Calculated properties

According to DFT-r2SCAN, Cd1 Mg2 O6 Zn3 (space group Cm) has a volume of 12.5 Å³/atom.
According to MACE-MPA-0 (machine-learned potential), Al2 Mo1 Ti1 (space group Pmmm) has a volume of 15.5 Å³/atom.
According to PET-OMat-S (machine-learned potential), Cr3Si-type V3As has a volume of 13.2 Å³/atom.
According to WC, C1 N1 Ti1 W1 (space group P-3m1) (+1.5% biaxial strain in the (0001) plane, other dimensions held) has a density of states at the Fermi energy of 0.690 states/eV per atom.
At the DFT-r2SCAN level, a sheet of InSe (+3% biaxial strain in its plane) shows a strain energy of 10.70 meV atom⁻¹ and a mean in-plane stress (σxx + σyy)/2 (negative in compression) of 0.978 N/m.
According to DFT-PBE, B1 C3 Co1 Sc3 (space group Cm) (+1.5% uniaxial strain along [100]) has a DOS within ~0.2 eV of EF of 0.421 states/eV per atom, a strain energy of 1.868 meV atom⁻¹ and a uniaxial tensile stress (negative in compression) of 3.739 GPa.
At the DFT-PBEsol level, Al1 As2 Ga2 Sb1 (space group Cm) (+2.25% shear strain between [001] and [010]) (remark: doubtful: the gap is so narrow that the bands may be crossed or inverted) shows a theoretical electronic band gap of 0.03 eV.
At the PBE+U level, Ba3 Mn1 Nb1 O7 (space group Aea2) shows a maximum local spin moment of 3.930 μB.
According to rev-vdW-DF2, h-BN (space group P63/mmc) (at 6 GPa) has a theoretical minimum direct band gap of 3.046 eV. Experimentally, BN (hexagonal (layered), P63/mmc) has a smallest direct gap of 6.42 eV (film, 300 K, photocurrent excitation spectroscopy).
According to DFT-PBEsol, Hf1 Si4 Ti1 V2 (space group R3m) has a volume of 14.7 Å³/atom.
At the PBE+D3(BJ) level, 24R-SiC (+2.4% shear strain between [0001] and [1-100]) shows an average electron effective mass of 0.46 mₑ. In experiments on unstrained SiC (α, P63mc), the electron mass is 0.6 m_e (averaged effective mass).
According to DFT-PBEsol, zinc-blende ZnSe (space group F-43m) (-1% uniaxial strain along [111]) has a strain energy of 0.770 meV atom⁻¹ and a uniaxial tensile stress (negative in compression) of -0.996 GPa.